When the (0 1 0) facet of Ti$_3$Se$_4$ (titanium selenide) (C2/m) (3.5 Å film) is calculated with PBEsol, the calculated electronic band gap is 0.00 eV. Measurements on bulk Ti3Se4 (C2/m) find a band gap of 0 eV (metallic, no gap).
We ran HSE06 on a (11-20) film of CaPtAl2 (about 9 Å thick (on the ordered crystal's own axes), with In for the outermost Al) and found that its calculated electronic band gap is 0.00 eV.
When the (1 0 0) facet of zinc diphosphide (Pna2$_1$) (9.2 Å film) is calculated with PBEsol, the calculated electronic band gap is 1.26 eV. When bulk ZnP2 (β) is measured, the band gap is 1.6 eV (single crystal, direct, forbidden transition, E perpendicular to c, optical absorption).
We ran r2SCAN+SOC on the (1 0 0) facet of intermetallic Ag$_2$Al (P4/nmm) (7.1 Å film) and found that its calculated electronic band gap is 0.00 eV.
When a (100) film of Y2Ge3N4O3 (about 8 Å thick (on the ordered crystal's own axes)) is calculated with r2SCAN, the calculated electronic band gap is 1.11 eV.
We ran HSE06 on the (0 0 1) facet of intermetallic RhAl$_8$ (I4/mmm) (7.9 Å film) and found that its calculated electronic band gap is 0.00 eV.
We ran PBEsol on intermetallic Ru$_5$Rh (C2/m) and found that its calculated electronic band gap is 0.00 eV.
We ran PBEsol on BeCdO$_2$ (beryllium cadmium oxide) (I$\bar{4}$2d) and found that its calculated electronic band gap is 1.43 eV.
We ran HSE06 on the (1 0 0) facet of intermetallic Co$_2$AgCu (I4/mmm) (8.9 Å film) and found that its calculated electronic band gap is 0.00 eV.
We ran rev-vdW-DF2 on La3PtTe2 (I4/mmm) and found that its calculated electronic band gap is 0.00 eV.
We ran HSE06 on ordered Cu$_2$Zn$_{0.5}$Hg$_{0.5}$GeSSe$_3$ (Cm) and found that its calculated electronic band gap is 0.86 eV.
We ran HSE06+D3(BJ) on ordered Hf$_{0.5}$Zr$_{0.5}$W$_2$O$_8$ (C2/m) and found that its calculated electronic band gap is 4.98 eV.
We ran HSE03 on the (0 0 1) facet of Ca$_2$ScO$_3$ (calcium scandium oxide) (Immm) (19.7 Å film) and found that its calculated electronic band gap is 0.00 eV.
We ran r2SCAN+rVV10 on intermetallic MgScIrNi (F$\bar{4}$3m) and found that its calculated electronic band gap is 0.00 eV.
When the (1 0 0) facet of intermetallic MgNb$_2$Ir$_2$ (P4/mbm) (11.5 Å film) is calculated with r2SCAN, the calculated electronic band gap is 0.00 eV.
We ran r2SCAN on the (110) surface of Ba2Zn (I4/mmm) (8.6 Å film) and found that its calculated electronic band gap is 0.00 eV.
When the (0 1 0) facet of intermetallic MnFe$_3$Co$_2$ (Cmmm) (17.9 Å film) is calculated with vdW-DF-cx, the calculated electronic band gap is 0.00 eV.
We ran HSE12 on La3Au2Si4 (C2/m) and found that its calculated electronic band gap is 0.00 eV.
We ran GW (G0W0 from PBEsol) on KCuH$_2$ (potassium copper hydride) (C2/m) and found that its calculated electronic band gap is 2.37 eV.
We ran HSE06 on a thin film exposing the (001) face of intermetallic ScHfNi (about 8 Å thick (on the ordered crystal's own axes), with Lu for the outermost Sc) and found that its calculated electronic band gap is 0.00 eV.
We ran LDA on a thin film exposing the (001) face of iron(II) fluoride (about 10 Å thick) (remark: not the ground state) and found that its calculated electronic band gap is 0.15 eV.
We ran r2SCAN on the (010) surface of Sc2Se3 (Fddd) (10.7 Å film) and found that its calculated electronic band gap is 1.22 eV. Experiment gives bulk Sc2Se3 (Fddd) a band gap of 2.13 eV.
When Zn$_2$InSb$_2$ (zinc indium antimonide) (P$\bar{3}$m1) is calculated with HSEsol, the calculated electronic band gap is 0.00 eV.
When the (10$\bar{1}$0) facet of ScPdP (scandium palladium phosphide) (P$\bar{6}$2m) (5.7 Å film) is calculated with HISS, the calculated electronic band gap is 0.00 eV.